| Formula | Symmetry | Functional | Calculated energy band gap [eV] | measured |
|---|---|---|---|---|
| La3Ni2Sn3 | Cmcm, orthorhombic | DFT (r2SCAN) | 0.00 | - |
| AgMg2InSe4 | Cm, monoclinic | hybrid DFT (HSE06) | 1.16 | - |
| Bi4MnS7 | C2/m | hybrid DFT (HSE06) | 1.52 | - |
| CaCo2(PO4)2 | P-1, triclinic | hybrid DFT (HSE06) | 4.83 | - |
| BaSrMgSi2O7 | P21, monoclinic | hybrid DFT (HSE06) | 6.30 | - |
| La5YP6 | C2/m, monoclinic | hybrid DFT (HSE06) | 0.05 | - |
| AgScHfS4 | Imma | hybrid DFT (HSE06) | 1.56 | - |
| LaGaSb2 | C2221 | hybrid DFT (HSE06) | 0.00 | - |
| Mg2NiRuSb2 | Ibam | DFT (r2SCAN) | 0.00 | - |
| Ti2Te2O5F5 | P21/m | hybrid DFT (HSE06) | 1.96 | - |
| BiCoO3 | Pnma, orthorhombic | hybrid DFT (HSE06) | 2.02 | BiCoO3 (tetragonal perovskite, P4mm): band gap 1.7 eV (powder, soft X-ray emission and absorption) |
| C14H18Co2N2O14 | P-1, triclinic | hybrid DFT (HSE06) | 3.88 | - |
| Ag5GeO4 | P21/c, monoclinic | DFT (r2SCAN) | 0.97 | - |
| RuO3 | P6322, hexagonal | hybrid DFT (HSE06) | 0.00 | - |
| Ti4Mn3Au | P4/mmm, tetragonal | DFT (r2SCAN) | 0.00 | - |
| Cs2TlIF2 | P4/mmm, tetragonal | hybrid DFT (HSE06) | 2.78 | - |
| Na4PbGe2S6 | C2 | hybrid DFT (HSE06) | 2.80 | Na4PbGe2S6 (monoclinic): band gap 2.43 eV |
| K2LiBP2O8 | P21/c, monoclinic | hybrid DFT (HSE06) | 7.35 | - |
| Pd2PtGe | P4/mmm, tetragonal | hybrid DFT (HSE06) | 0.00 | - |
| BaAgSn2S4 | Cmcm, orthorhombic | hybrid DFT (HSE06) | 0.00 | - |
| C6H4Cu2N4S2 | P21/c | r2SCAN+rVV10 | 1.06 | - |
| MoSbO5 | P21/c, monoclinic | r2SCAN+U | 2.12 | - |
| FrLiZnPo2 | I-4m2, tetragonal | hybrid DFT (HSE06) | 1.34 | - |
| C10H12N4O3 | P21, monoclinic | hybrid DFT (HSE06) | 4.15 | - |